Task: estimate the r²SCAN result for a two-dimensional (2D) nanosheet of NbSeI2 (remark: doubtful).
Answer: hole effective mass (harmonic mean over directions) 5.259 m₀

Q: What does PBEsol give for Zn2AgBiO4 (Pmc21)?
A: The average volume per atom is 13.5 A^3/atom.

Task: estimate the GW (G₀W₀@PBE) result for zinc-blende CuCl (F-43m) (started as zinc blende).
Answer: calculated smallest direct gap 1.693 eV
Measurements on CuCl (F-43m) find a band gap of 3.4 eV.

Task: estimate the PBE result for a sheet of Zr2SSe3.
Answer: E_vac − E_CBM 5.21 eV